Volume, by material and method

Cs5Hg19 (I4/m)
- experiment: 31.39 Å³/atom (diffraction)
- calculated, r²SCAN+rVV10: 31.51 Å³/atom
- calculated, r2SCAN: 33.45 Å³/atom

beta1-K2UF6
- experiment: 15.49 Å³/atom (diffraction)
- calculated, PBEsol: 15.18 Å³/atom
- calculated, HSE06: 15.63 Å³/atom
- calculated, r2SCAN: 15.29 Å³/atom

C5H5NO4S (P212121)
- experiment: 9.94 Å³/atom (293 K, diffraction)
- calculated, r²SCAN+rVV10: 9.42 Å³/atom

sudovikovite (PtSe2)
- experiment: 20.18 Å³/atom (diffraction)
- calculated, rev-vdW-DF2: 20.58 Å³/atom
- calculated, PBE+D3(BJ): 19.77 Å³/atom
- calculated, SCAN+rVV10: 21.38 Å³/atom